With PBEsol, we obtain for Cl6 Cs1 K1 Sn2 [P4/mmm] (at the lattice parameters of CsRbSn₂Cl₆) a harmonic average of the effective mass of holes over crystal directions of 0.061 m_0.

In the lab, V2O5 (C2/m) shows a volume of 12.42 Å³/atom (diffraction). Calculations on V₂O₅ (divanadium pentoxide) [C2/m] with PBE+U (remark: doubtful: it relaxed to a cell whose proportions differ from the given one's by over 8%) yield an atomic volume of 13.8 A^3/atom.

With PBE+D3(BJ), we obtain for Hf2 Pt3 Se10 [P3̄m1] (at the lattice parameters of Ti₂Pt₃Se₁₀) a calculated band gap of 0.00 eV.

With HSE03, we obtain for Ge1 Sb2 Sn1 Te5 [Cm] (+1% strain applied along the [001] axis) a calculated band gap of 0.00 eV.

Calculations on As6 In7 P1 [R3] (biaxial ε_∥ = +3%, (112̄0) plane) with r2SCAN+D3(BJ)-ATM yield an E_strain of 16.90 meV/atom and a half-trace of the in-plane stress tensor (compression negative) of 3.138 GPa.

Calculations on Ba1 Bi2 Pb1 [P4/mmm] with r2SCAN+rVV10 yield an atomic volume of 33.4 A^3/atom.

Calculations on a sheet of Sn2Pt2S4Te3Se (+4.5% uniaxial strain along a shortest lattice vector, other dimensions held) with PBEsol yield an E_strain of 15.01 meV/atom and a σ_2D (uniaxial, tensile positive) of 2.660 N/m.

Calculations on a 2D sheet of ordered TiS₁.₅Se₀.₅ (uniaxially strained by +2% along a shortest lattice vector) with LDA yield an E_strain of 2.662 meV/atom and a σ_2D (uniaxial, tensile positive) of 1.487 N/m.